{"formula": "hexagonal MgCdZnTe₃", "sg": "P6₃mc", "case": "(101̄0)-oriented surface, 3.9 Å film", "xc": "LDA", "electron affinity [eV]": 3.47}
{"formula": "trigonal HfMoC", "sg": "P3m1", "xc": "PBE", "density of states within about 0.4 eV of the Fermi level [states/eV per atom]": 0.604}
{"formula": "orthorhombic Al₂Ga₂As₃Sb", "sg": "Pmm2", "xc": "GFN1-xTB (tight binding)", "bulk modulus [GPa]": 61}
{"formula": "rock-salt PbSe", "sg": "Fm-3m", "case": "(001) surface, 9.2 Å film", "xc": "PET-OMat-S (machine-learned potential)", "surface energy [J/m2]": 0.21}
{"formula": "hexagonal Zn₃SSe₂", "sg": "P6₃mc", "case": "(101̄0)-oriented surface, 3.4 Å film", "xc": "HSEsol", "ionization potential [eV]": 6.44}
{"formula": "tetragonal Ca₂H₂ClBr", "sg": "P4mm", "case": "S-on-Cl substitution, 1 in 4", "xc": "PBE+D3(BJ)", "net spin moment of the cell [μB]": 1, "largest spin moment on one atom [μB]": 0.509}
{"formula": "cubic SrF2", "sg": "Fm-3m", "case": "(111) surface, 10.1 Å film", "xc": "PBEsol", "electron affinity [eV]": 1.42}
{"formula": "orthorhombic Ru₂PtNi", "sg": "Pmmm", "xc": "MACE-MPA-0 (machine-learned potential)", "volume [Å³/atom]": 13.7}
{"formula": "GeBr₂", "case": "2D sheet", "xc": "HSE06", "electron affinity [eV]": 3.78}
{"formula": "LaY", "sg": "R3m", "case": "(11-20) surface, 5.5 Å film", "xc": "PBEsol", "calculated band gap [eV]": 0.00, "observed": "bulk LaY (phase not stated): band gap = 0 eV (a metal, no gap)"}
{"formula": "TaSe2", "sg": "P63/mmc", "xc": "LDA (VWN)", "calculated band gap [eV]": 0.00, "observed": "band gap = 0 eV (a metal, no gap)"}
{"formula": "B1 MgSe", "case": "neutral Mg vacancy, 54-atom cell", "xc": "r2SCAN", "calculated widest gap near the Fermi level [eV]": 2.515, "calculated gap between filled and empty levels [eV]": 0.000, "observed": "undoped MgSe (zinc blende, F-43m): band gap = 4.05 eV (300 K)"}
{"formula": "rhombohedral CdHgSTe", "sg": "R3m", "case": "neutral Cd self-interstitial, 28-atom cell, from the pure elements", "xc": "PBE+D3(BJ)", "remark": "doubtful: it includes the strain energy of another functional's geometry", "formation energy [eV]": 0.93}
{"formula": "monoclinic Sr₂ZnWO₆", "sg": "P2₁/c", "xc": "PBE", "shortest distance between two atoms [Å]": 1.940}
{"formula": "cubic KAgGeF₆", "sg": "F4̄3m", "case": "neutral K vacancy, 36-atom cell, from the pure elements", "xc": "MS2", "remark": "doubtful: it includes the strain energy of another functional's geometry", "formation energy [eV]": 5.20}
{"formula": "trigonal MgZnO₂", "sg": "P3m1", "case": "In-on-Zn substitution (site 1 of 2), 1 in 8", "xc": "PET-OMat-S (machine-learned potential)", "substitution energy [eV]": 1.14}